Simulation summary

With MS-PBEl, we obtain for trigonal Cu2MoTi3 (P-3m1) a near-Fermi-level density of states (DOS, window half-width ≈ 0.2 eV) of 1.065 states/eV per atom.

With revTPSS, we obtain for orthorhombic Ni2Pd3PtSi3 (Amm2) (biaxially strained by +0.75% in the (001) plane) a near-Fermi-level density of states (DOS, window half-width ≈ 0.2 eV) of 0.245 states/eV per atom.

Calculations on rhombohedral OSc2Zn (R-3m) with r2SCAN yield a near-Fermi-level density of states (DOS, window half-width ≈ 0.2 eV) of 0.541 states/eV per atom, an avg. Fermi velocity v_F of 3.903 10⁵ m/s, a G_H of 68.91 GPa, an E_Hill of 170.9 GPa, an elastic tensor component C11 of 206.1 GPa and an elastic tensor component C12 of 55.97 GPa.

When Co0.75Mn0.25 (alloy, Fm-3m) is measured, the ordered moment is 0.6 μB (for Co, average moment). With LDA, we obtain for hexagonal Co3Mn (P-6m2) a near-Fermi-level density of states (DOS, window half-width ≈ 0.2 eV) of 1.394 states/eV per atom, an avg. Fermi velocity v_F of 2.673 10⁵ m/s, a spin polarization ratio near the Fermi energy of 8.74 % and a maximum site-projected spin moment of 1.206 μ_B.

With r2SCAN, we obtain for orthorhombic NbTi5 (Amm2) (-3% uniaxial strain parallel to [001]) a near-Fermi-level density of states (DOS, window half-width ≈ 0.2 eV) of 1.269 states/eV per atom, a strain energy of 5.147 meV/atom and a σ (uniaxial, tension positive) of -2.454 GPa.

Calculations on monoclinic Al2Co3Ni (Cm) with optB88-vdW yield a near-Fermi-level density of states (DOS, window half-width ≈ 0.2 eV) of 1.164 states/eV per atom, a spin polarization ratio near the Fermi energy of -44.09 % and a maximum site-projected spin moment of 1.051 μ_B.

Calculations on trigonal PSb2Y3 (P-3m1) (biaxially strained by -0.75% in the (0001) plane) with PBEsol yield a near-Fermi-level density of states (DOS, window half-width ≈ 0.2 eV) of 0.197 states/eV per atom, a strain energy of 0.996 meV/atom and a ⟨σ_∥⟩ (tension positive) of -0.789 GPa.

Calculations on rhombohedral Ba4O3 (R-3m) (4 GPa) with mBEEF yield a near-Fermi-level density of states (DOS, window half-width ≈ 0.2 eV) of 0.331 states/eV per atom.

Calculations on hexagonal Al3Ru (P63/mmc) (biaxially strained by -1% in the (11-20) plane) with r2SCAN yield a near-Fermi-level density of states (DOS, window half-width ≈ 0.2 eV) of 0.249 states/eV per atom, a strain energy of 3.002 meV/atom and a ⟨σ_∥⟩ (tension positive) of -3.142 GPa.

With r2SCAN, we obtain for Na2Li2MoO4 (C2/m) a near-Fermi-level density of states (DOS, window half-width ≈ 0.2 eV) of 0.356 states/eV per atom and a spin polarization ratio near the Fermi energy of 100 %.

Calculations on trigonal Cd2Sb2Zn (P3m1) (fixed Mg2ZnSb2 cell) with HSE06 yield a near-Fermi-level density of states (DOS, window half-width ≈ 0.2 eV) of 0.232 states/eV per atom.

With r²SCAN+D3(BJ), we obtain for Y3RhAgPdGa3 (P-6) (+1.5% uniaxial strain along [11-20]) a near-Fermi-level density of states (DOS, window half-width ≈ 0.2 eV) of 0.726 states/eV per atom, a strain energy of 0.953 meV/atom and a σ (uniaxial, tension positive) of 1.003 GPa.

Calculations on rhombohedral Al3Cu4 (R3) with optPBE-vdW yield a near-Fermi-level density of states (DOS, window half-width ≈ 0.2 eV) of 0.281 states/eV per atom.

Calculations on orthorhombic Al4Cu2Rh (Cmmm) (+2% equibiaxial strain in (001), other strain components zero) with optB86b-vdW yield a near-Fermi-level density of states (DOS, window half-width ≈ 0.2 eV) of 0.248 states/eV per atom.

When PSeU (P4/nmm) is measured, the ordered moment is 1.4 μB (ZrSiS type, for U). With rVV10, we obtain for tetragonal PSeU (P4/nmm) a near-Fermi-level density of states (DOS, window half-width ≈ 0.2 eV) of 1.479 states/eV per atom, a spin polarization ratio near the Fermi energy of 84.23 % and a maximum site-projected spin moment of 2.094 μ_B.

With OFR2, we obtain for HfRu3C (Pm-3m) (+0.8% biaxial strain in the (110) plane) a near-Fermi-level density of states (DOS, window half-width ≈ 0.2 eV) of 0.292 states/eV per atom, a strain energy of 2.798 meV/atom and a ⟨σ_∥⟩ (tension positive) of 4.365 GPa.